DFT results

rev-vdW-DF2 run on HfPo2Te3 (space group #63) finished: density = 7.76 g/cm3, density of states at the Fermi level = 0.10 per eV per atom
r²SCAN0 run on HfK2O3 (space group #63) finished: net magnetic moment μ = 0.0 μB/atom
r²SCAN+U run on BaMn2O3 (space group Immm) finished: B_0 = 113 GPa
the Boltzmann equation for a metal (r²SCAN, scaled by Ziman's formula, with PBEsol's spin-orbit correction) run on Zr3C2Te (space group P63/mmc), spin-orbit: if heavy finished: ρ_ph(77 K) from Ziman's formula (r2SCAN, with any SOC correction) = 2.03 uOhm cm
r²SCAN+U, at 0 K, by one route run on Bi8Fe5Cr3O24 (space group P1) finished: spontaneous polarization = 94.7 μC cm⁻²
DFT-HSE06 run on CuSrP3 (space group #19) finished: computed band gap E_g = 1.4 eV
r²SCAN, of the electrons alone, at long wavelengths run on Pb7Sb2F20 (space group C2/m) finished: birefringence δ = 0.036, refractive index n = 1.769
DFT-HSE06 run on Mg2Bi4NaO4F9 (space group #36) finished: computed E_g^dir = 4.51 eV, density = 7.07 g/cm3, formation energy ΔE_cp relative to the most competing phases = -1 meV atom⁻¹
DFT-r2SCAN run on Sc4AsSe3 (space group #166) finished: computed band gap E_g = 0.0 eV
r²SCAN+rVV10 run on GaCuSi2N4 (space group #7) finished: G-modulus = 124 GPa, tensile modulus = 314 GPa
DFT-r2SCAN run on NiNb2 (space group #136), (101) facet finished: specific surface energy = 2.5 J m-2
HSE06+D3 run on ZrCaGeO5 (space group #15) finished: computed E_g^dir = 5.77 eV, computed SOC-corrected band gap = 5.77 eV, density = 4.52 g/cm3, formation energy ΔE_cp relative to the most competing phases = 30 meV atom⁻¹
DFT-r2SCAN run on OsGeSi (space group #64) finished: net magnetic moment μ = 0.0 μB/atom
Meep, on r²SCAN run on Sr2Nb5O9 (space group P4/mmm) finished: WGP extinction ratio at 248 nm = 21.3 dB, wire-grid polarizer transmittance at 248 nm = 51 %
DFT-HSE06 run on Hg2MoO4 (space group P2/c) finished: net magnetic moment μ = 0.0 μB/atom
DFT-HSE06 run on ordered BaHf0.25Ti0.75O3 (space group #107) finished: computed SOC-corrected band gap = 3.63 eV, density = 6.69 g/cm3, formation energy ΔE_cp relative to the most competing phases = 8 meV atom⁻¹
DFT-r2SCAN run on Mo2Si (space group #140), (332) facet finished: specific surface energy = 2.5 J m-2
DFT-r2SCAN run on calcite-type TiBO3 (space group R-3c) finished: net magnetic moment μ = 0.2 μB/atom
r²SCAN+D4 run on hafnium silicon telluride (HfSiTe) (space group #129) finished: isolated-layer ionization energy IE (work function if metallic) = 4.77 eV, vacuum level offset ΔE_vac between the two sides of an isolated layer = 0.00 eV, computed band gap increase from bulk to freestanding monolayer = 0.00 eV, areal magnetization of an isolated monolayer = 0 μB per nm², exfoliation energy normalised by in-plane area = 20.2 meV/Å^2
DFT-r2SCAN run on monoclinic Cu2SiS3 (space group #9) finished: B_0 = 88 GPa
HSE06+D3 run on Bi2Te2Se (space group #166) finished: computed E_g^dir = 0.39 eV, computed SOC-corrected band gap = 0.35 eV, density = 8.18 g/cm3, formation energy ΔE_cp relative to the most competing phases = -12 meV atom⁻¹ [experiment: band gap 0.3 eV (n-type), band gap 0.3 eV (kawazulite, rhombohedral tetradymite-type, single crystal, 295 K, infrared reflectance with Kramers-Kronig analysis), density 8.08 g/cm³ (kawazulite, calculated from X-ray cell)]
DFT-r2SCAN run on AlCo4Mn2Si (space group #166) finished: density = 7.50 g/cm3, formation energy ΔE_cp relative to the most competing phases = -9 meV atom⁻¹, atomization energy per atom = 4.64 eV/atom, density of states at the Fermi level = 0.36 per eV per atom
r²SCAN, from the optical spectrum run on Ta5Ti3Ca6N14 (space group #10), wavelength: 555, thickness: 200 finished: plasma frequency of the Drude term = 4.13 eV
r²SCAN+rVV10 run on BiRhHf (space group #216) finished: density = 12.69 g/cm3, formation energy ΔE_cp relative to the most competing phases = -112 meV atom⁻¹, atomization energy per atom = 5.76 eV/atom